According to r2SCAN+D3(BJ), C2N2Se3 (space group Pnma) has an E_form of 0.45 eV/atom.
At the r2SCAN level, HgPb4SSe4 (space group R3m) (remark: doubtful) shows a direction-averaged hole mass mh (harmonic mean) of 0.593 m_0.
According to r2SCAN, CuAuSn (space group I4/mmm) (+2.4% uniaxial strain along [100]) has a volume of 18.3 Å³ per atom.
According to LDA, TaNbRuCo3 (space group R3m) (remark: doubtful: it includes the strain energy of another functional's geometry) has an E_form of -0.16 eV/atom.
At the PBEsol+DMFT level, Co2AgCu2 (space group I4mm) shows a maximum PM-phase persistent d-shell moment of 1.015 μB, a maximum short-time (τ = 0) d-shell moment of 1.663 μB and a quasiparticle mass enhancement of 2.771.
According to PBEsol, Fe2Pt7 (space group P-31m) (+0.5% uniaxial strain along [0001]) has a magnetization M of 0.93 Bohr magnetons per atom.
According to HISS, GeSe (space group P63/mmc) has a D(E) averaged from about 0.2 eV below to about 0.2 eV above EF of 0.031 states/eV per atom.
According to PET-OMat-S+D3(BJ) (machine-learned potential), Cd5Pb2S6Se (space group R3m) (remark: without LO-TO splitting) has a maximum zone-center phonon frequency (no LO-TO splitting) of 282 cm^-1.
According to PBEsol, Rb2GeBr3Cl2I (space group Cm) has a calculated density of 3.925 g/cm3, a mean NN distance of 2.710 Å, a length of lattice vector a of 10.35 Å, a b of 10.62 Å, a length of lattice vector c of 7.325 Å and an angle β between the conventional lattice vectors a and c of 134.3 deg.
According to HSE06, L12 FePd3 (space group Pm-3m) (at 5 GPa) has a magnetization M of 1.14 Bohr magnetons per atom. In the lab, FePd3 (Pm-3m) at ambient pressure shows a saturation moment per atom of 1.147 μB (experimental moment per unit cell).
According to r2SCAN, La2RhPdB2N2 (space group P-4m2) has a volume of 14.2 Å³ per atom.
According to PBEsol, Ta2CoAl3 (space group R-3m) has an E_form of -0.40 eV/atom.